First-principles data

According to EAM (force field), Al3Cu10Ni [P3m1, no. 156] has a V/N of 12.7 Å³ per atom. At the rigid-ion Morse (force field) level, AlCr2ScO6 [R3, no. 146] (remark: without LO-TO splitting) shows a highest phonon wavenumber at q = 0 (without LO–TO splitting) of 852 cm⁻¹. According to PBEsol, LiCa2AgCl6 [R3] has an optical transition energy (median) of 8.715 eV. According to PBEsol+SOC, CaMoF6 [Fm-3m] has a DOS near E_F (about ±0.2 eV) of 0.889 states/eV per atom, a maximum spin magnetic moment on a single atom of 1.675 μB and a maximum magnitude of the site-projected orbital moment of 0.299 μB. Experimentally, unstrained WO3 (P4/ncc) has a volume of 13.74 Å³/atom (diffraction). According to vdW-DF3-opt1, α-WO3 [P4/ncc, no. 130] (+1.5% uniaxial strain along [001]) has a V/N of 13.5 Å³ per atom. According to HSE12, CoNi4 [I4/m] has a DOS near E_F (about ±0.2 eV) of 0.258 states/eV per atom, a near-E_F spin polarization of -31.12 % and a maximum spin magnetic moment on a single atom of 2.189 μB. According to r²SCAN, Ni12PtFe3 [P4/mmm, no. 123] has a density of 9.974 g/cc, a mean NN distance of 2.476 angstrom, a lattice parameter a of 3.549 angstrom, a c-axis length of 14.10 angstrom and an avg. NN distance at the Pt site (12 neighbors) of 2.552 angstrom. At the PBEsol+DMFT level, PdMnFe2 [Fm-3m, no. 225] (at 20 GPa) shows a maximum PM-phase persistent d-shell moment of 2.191 μB and a largest instantaneous d-shell moment m_inst of 2.850 μB. According to PBEsol, NiBa2As2 [I4/mmm, no. 139] has a magnetic moment per atom of 0.17 μB/atom. At the SOGGA level, NiNb5 [Cmmm, no. 65] shows a DOS near E_F (about ±0.2 eV) of 1.018 states/eV per atom. According to PBEsol+U, CmSi2 [I4_1/amd, no. 141] has a magnetic moment per atom of 2.10 μB/atom. According to r²SCAN, Ni4CuSe8 [F-43m] has a theoretical electronic band gap of 0.00 eV.